DFT results

PBE0 gives Sr6Ca6SnSi5 (space group P-6) (+1.5% biaxial strain in the (0001) plane, other dimensions held) a computed E_gap of 1.02 eV.

B3LYP gives tetragonal Pb₄MgSeTe₄ (space group I4/mmm) a computed E_gap of 1.85 eV.

vdW-DF-C09 gives rhombohedral Ru₂Co₃Si₁₀ (space group R3̄m) (under 7.5 GPa) a computed E_gap of 0.00 eV.

SCAN+rVV10 predicts that tetragonal La₅Ga₂Sn (space group I4/mcm) has a computed E_gap of 0.00 eV.

GW (G0W0@HSE06) gives gamma-indium monoselenide a computed E_gap of 1.48 eV. Experiment gives InSe (R3m) a band gap of 1.26 eV (300 K, Photoluminescence).

HSE12s gives rock-salt HgSe (space group Fm-3m) a computed E_gap of 0.00 eV. Experimentally, HgSe (F-43m) has a band gap of 0.0 eV (zero-gap material).

HSE06 predicts that trigonal SnSiTe₃ (space group P3̄1m) has a computed E_gap of 0.00 eV.

PBEsol predicts that SrAuTeF (space group P4/nmm) has a computed E_gap of 0.61 eV.

HSE06 gives Ba8Cu3Au3Zn2 (space group Fmm2) (Fmm2 order with 100% unlike pairs) a computed E_gap of 0.00 eV.

HISS predicts that YGe3 (space group I4/mmm) (on the lattice of YSi3) has a computed E_gap of 0.00 eV.

HSE12s gives rhombohedral Pt₄Au₃ (space group R3) (cell parameters taken from Pt₄Cu₃) a computed E_gap of 0.00 eV.

HSE06 predicts that monoclinic Mg₄CdZnS₆ (space group P2/m) (under 4 GPa) has a computed E_gap of 2.53 eV.